Calculated properties

We ran DFT-HSE06 on the (100) surface of La2Cr2CSi2 (space group I4/mmm) (7.9 Å film) and found that its theoretical bandgap energy is 0.0 eV. When the (010) surface of SrZnO2 (space group Pnma) (5.0 Å film) is calculated with DFT-PBEsol, the theoretical bandgap energy is 1.2 eV. In experiments on SrZnO2 (Pnma), the band gap is 3.95 eV (nanostructure, optical absorption edge). We ran N12-SX on the (110) surface of Zn2SeTe (space group I-42d) (10.4 Å film) and found that its theoretical bandgap energy is 2.7 eV. Experiment gives bulk ZnSe0.5Te0.5 (alloy, F-43m) a band gap of 2.3 eV. We ran r2SCAN+SOC on the (100) surface plane of CuNiLaSi2 (space group I-4m2, #119) (6.1 Å slab) and found that its theoretical bandgap energy is 0.0 eV. When TiNbCu (space group P4/nmm) is calculated with DFT (LDA), the theoretical bandgap energy is 0.0 eV. We ran DFT-HSE06 on PdRh4 (space group Immm, #71) and found that its theoretical bandgap energy is 0.0 eV. When scandium sesquiselenide (space group P21/m, #11) is calculated with DFT (LDA), the theoretical bandgap energy is 0.9 eV. As measured, Sc2Se3 (Fddd) has a band gap of 2.13 eV. We ran DFT-HSE06 on a (100) surface slab of Ga2Ni2Ca (t ≈ 8 Å, outermost Ca atoms replaced with Sr) and found that its theoretical bandgap energy is 0.0 eV. When a 2D sheet of ZrSe2Br2 (space group P-1, #2) (2 monolayers) is calculated with HSEsol, the theoretical bandgap energy is 2.1 eV. We ran DFT-HSE06 on NbTaTl4Rb2Se8 (space group P-42m, #111) and found that its theoretical bandgap energy is 2.8 eV. We ran DFT-PBEsol on a (10-11) film of FeSn (about 8 Å thick, with In for the outermost Sn) and found that its theoretical bandgap energy is 0.0 eV. When the (110) surface plane of SnHgCu2S4 (space group Pmn21, #31) (10.1 Å slab) is calculated with sX-LDA, the theoretical bandgap energy is 1.4 eV. In experiments on bulk SnHgCu2S4 (I-42m), the band gap is 0.9 eV (powder, diffuse reflectance).